First-principles data

formula, symmetry, case, method, remark, result, measured
PtCu2Al, P2/m, -, PBE, -, mass density 10.65 g/cc; mean nearest-neighbour (NN) spacing 2.612 Å; unit-cell parameter a 4.402 Å; b 2.813 Å; unit-cell edge length c 4.605 Å; lattice angle β of the conventional cell 107.3 degrees, -
Nb, Im-3m, -, LDA, -, mass density 9.018 g/cc; mean nearest-neighbour (NN) spacing 2.811 Å; unit-cell parameter a 3.246 Å; mean bond length between the Nb site and its 8 nearest neighbours 2.811 Å, "density 8.57 g/cm³ (bc cubic, 293 K), a = 3.3 Å (body-centred cubic, 300 K, X-ray diffraction)"
Sb2Se3, P2_1/m, -, r2SCAN, -, mass density 5.359 g/cc; mean nearest-neighbour (NN) spacing 2.697 Å; unit-cell parameter a 6.814 Å; b 4.023 Å; unit-cell edge length c 10.93 Å; lattice angle β of the conventional cell 96.55 degrees, Sb2Se3 (Pnma): density 5.81 g/cm³ (300 K)
CaOsO2Se, P4/mmm, -, PBE, -, mass density 6.762 g/cc; mean nearest-neighbour (NN) spacing 2.263 Å; unit-cell parameter a 3.883 Å; unit-cell edge length c 5.558 Å; mean bond length between the Se site and its 6 nearest neighbours 2.757 Å, -
Ni3Ag3Ga2, Pmmm, -, PBE, -, mass density 9.269 g/cc; mean nearest-neighbour (NN) spacing 2.639 Å; unit-cell parameter a 3.734 Å; b 3.958 Å; unit-cell edge length c 7.747 Å; average distance from the Ni site to its first coordination shell 2.758 Å, -
SnC, Fm-3m, -, PBEsol, -, mass density 8.131 g/cc; mean nearest-neighbour (NN) spacing 2.372 Å; unit-cell parameter a 4.744 Å; mean bond length between the Sn site and its 6 nearest neighbours 2.372 Å, -
tetragonal CaTiO3, I4/mcm, -, LDA, -, mass density 4.192 g/cc; mean nearest-neighbour (NN) spacing 2.018 Å; unit-cell parameter a 5.287 Å; unit-cell edge length c 7.707 Å; mean bond length between the Ca site and its 12 nearest neighbours 2.685 Å, "a = 5.498, c = 7.783 Å (298 K, diffraction); CaTiO3 (Pnma): density 4.05 g/cm³"
Ba2ZrNbO6, Fm-3m, -, PBE, -, mass density 6.341 g/cc; mean nearest-neighbour (NN) spacing 2.234 Å; unit-cell parameter a 8.345 Å; mean bond length between the Nb site and its 6 nearest neighbours 2.045 Å, -
Nd2PdO4, I4/mmm, -, PBEsol, -, mass density 8.198 g/cc; mean nearest-neighbour (NN) spacing 2.174 Å; unit-cell parameter a 3.977 Å; unit-cell edge length c 11.75 Å; mean bond length between the Pd site and its 4 nearest neighbours 1.989 Å, "density 7.654 g/cm³ (X-ray density, X-ray powder diffraction), a = 4.002, c = 12.44 Å (X-ray powder diffraction)"
MoWP2Cl2, P-6m2, -, PBE+D3(BJ), -, mass density 6.711 g/cc; mean nearest-neighbour (NN) spacing 2.494 Å; unit-cell parameter a 3.031 Å; unit-cell edge length c 12.84 Å; mean bond length between the Cl site and its 3 nearest neighbours 2.504 Å, -
rutile-type WO2, -, -, PBE, -, mass density 10.55 g/cc; mean nearest-neighbour (NN) spacing 1.984 Å; unit-cell parameter a 5.006 Å; unit-cell edge length c 2.711 Å; mean bond length between the W site and its 6 nearest neighbours 2.037 Å, "WO2 (δ, P21/c): density 10.82 g/cm³ (theoretical (X-ray) density)"
Ta2V3CN4, Cm, -, PBEsol, -, mass density 10.23 g/cc; mean nearest-neighbour (NN) spacing 2.076 Å; unit-cell parameter a 7.332 Å; b 2.842 Å; unit-cell edge length c 9.512 Å; lattice angle β of the conventional cell 107.4 degrees, -
La2AsO2, I4/mmm, -, PBEsol, -, mass density 6.159 g/cc; mean nearest-neighbour (NN) spacing 2.564 Å; unit-cell parameter a 3.940 Å; unit-cell edge length c 13.36 Å; mean bond length between the As site and its 20 nearest neighbours 3.732 Å, -
Pt3Cd7, Im-3m, -, r2SCAN, -, mass density 10.71 g/cc; mean nearest-neighbour (NN) spacing 2.777 Å; unit-cell parameter a 9.476 Å; average distance from the Cd site to its first coordination shell 2.870 Å, -
cubic CsCdCl3, Pm-3m, +3% biaxial strain in the (001) plane, PBE, -, mass density 3.720 g/cc; mean nearest-neighbour (NN) spacing 2.898 Å; minimum first-shell coordination distance d_min of Cl 2.610 Å; maximum first-shell Cl–neighbour separation r_max 2.742 Å; perpendicular strain ε_⊥ along the (001) normal -1.973 %, "unstrained CsCdCl3 (P63/mmc): density 3.96 g/cm³ (single crystal, measured density)"
rhombohedral AgTaO3, R3c, -, PBE, -, mass density 8.982 g/cc; mean nearest-neighbour (NN) spacing 2.090 Å; unit-cell parameter a 5.567 Å; unit-cell edge length c 13.92 Å; mean bond length between the Ag site and its 6 nearest neighbours 2.647 Å, "a = 5.528, c = 13.716 Å (trigonal); AgTaO3 (perovskite type): density 9.244 g/cm³ (X-ray cell volume)"
Ba2ZrTiO6, Amm2, -, PBEsol, -, mass density 6.133 g/cc; mean nearest-neighbour (NN) spacing 2.117 Å; unit-cell parameter a 8.062 Å; b 5.833 Å; unit-cell edge length c 5.870 Å; mean bond length between the Zr site and its 6 nearest neighbours 2.082 Å, -
Y3In2N5, R-3m, -, PBEsol, -, mass density 6.917 g/cc; mean nearest-neighbour (NN) spacing 2.381 Å; unit-cell parameter a 3.397 Å; unit-cell edge length c 40.81 Å; mean bond length between the Y site and its 6 nearest neighbours 2.402 Å, -
PbCaSn2O6, P4/mmm, -, PBEsol, -, mass density 7.311 g/cc; mean nearest-neighbour (NN) spacing 2.179 Å; unit-cell parameter a 4.040 Å; unit-cell edge length c 8.082 Å; mean bond length between the Pb site and its 12 nearest neighbours 2.891 Å, -
YAl3N4, Pm, -, PBE, -, mass density 3.794 g/cc; mean nearest-neighbour (NN) spacing 1.928 Å; unit-cell parameter a 5.191 Å; b 3.283 Å; unit-cell edge length c 5.802 Å; lattice angle β of the conventional cell 90.89 degrees, -
NbRe, Cmmm, -, PBE, -, mass density 14.23 g/cc; mean nearest-neighbour (NN) spacing 2.762 Å; unit-cell parameter a 3.187 Å; b 4.531 Å; unit-cell edge length c 4.511 Å; mean bond length between the Re site and its 8 nearest neighbours 2.766 Å, "Nb0.5Re0.5 (alloy, σ, P42/mnm): density 14.4 g/cm³"
TiGeSi2O8, Imm2, -, r2SCAN, -, mass density 4.762 g/cc; mean nearest-neighbour (NN) spacing 1.790 Å; unit-cell parameter a 6.109 Å; b 6.184 Å; unit-cell edge length c 5.624 Å; mean bond length between the Ti site and its 6 nearest neighbours 1.928 Å, -
WSn4S10, P-3m1, -, rVV10, -, mass density 4.799 g/cc; mean nearest-neighbour (NN) spacing 2.583 Å; unit-cell parameter a 3.658 Å; unit-cell edge length c 29.24 Å; mean bond length between the W site and its 6 nearest neighbours 2.515 Å, -
PbCdSeTe, R3m, -, rVV10, -, mass density 5.976 g/cc; mean nearest-neighbour (NN) spacing 2.844 Å; unit-cell parameter a 4.557 Å; unit-cell edge length c 24.39 Å; mean bond length between the Cd site and its 4 nearest neighbours 2.845 Å, -
WP, I4_1md, -, PBEsol, -, mass density 12.46 g/cc; mean nearest-neighbour (NN) spacing 2.448 Å; unit-cell parameter a 3.211 Å; unit-cell edge length c 11.10 Å; mean bond length between the W site and its 6 nearest neighbours 2.451 Å, "WP (MnP type, Pnma): density 12.06 g/cm³ (direct density measurement)"
AlB5As6, Amm2, -, PBE+D3(BJ), -, mass density 3.946 g/cc; mean nearest-neighbour (NN) spacing 1.983 Å; unit-cell parameter a 7.032 Å; b 3.458 Å; unit-cell edge length c 18.36 Å; average distance from the As site to its first coordination shell 1.981 Å, -
2H-WTe2, P63/mmc, -, rev-vdW-DF2, doubtful, mass density 9.466 g/cc, WTe2 (Pmn21): density 9.4 g/cm³
Al, Fm-3m, -, PBE, -, mass density 2.724 g/cc; mean nearest-neighbour (NN) spacing 2.855 Å; unit-cell parameter a 4.037 Å; mean bond length between the Al site and its 12 nearest neighbours 2.855 Å, "density 2.7 g/cm³ (fcc), a = 4.05 Å (99.5% purity)"
YScGaN3, P3m1, -, r2SCAN, -, mass density 5.757 g/cc; mean nearest-neighbour (NN) spacing 2.252 Å; unit-cell parameter a 3.248 Å; unit-cell edge length c 7.752 Å; mean bond length between the Ga site and its 6 nearest neighbours 2.209 Å, -
Na2SnHfO4, Cm, -, rev-vdW-DF2, -, mass density 5.417 g/cc; mean nearest-neighbour (NN) spacing 2.124 Å; unit-cell parameter a 5.884 Å; b 5.594 Å; unit-cell edge length c 7.585 Å; lattice angle β of the conventional cell 90.15 degrees, -
AlN, P-6m2, -, PBE, -, mass density 3.781 g/cc; mean nearest-neighbour (NN) spacing 2.086 Å; unit-cell parameter a 2.837 Å; unit-cell edge length c 2.583 Å; shortest interatomic distance involving Al 2.086 Å, "AlN (hexagonal, P63mc): density 3.25 g/cm³ (293 K)"
ZrSSe, C2, -, r2SCAN, -, mass density 4.439 g/cc; mean nearest-neighbour (NN) spacing 2.612 Å; unit-cell parameter a 12.96 Å; b 7.525 Å; unit-cell edge length c 7.531 Å; lattice angle β of the conventional cell 124.5 degrees, -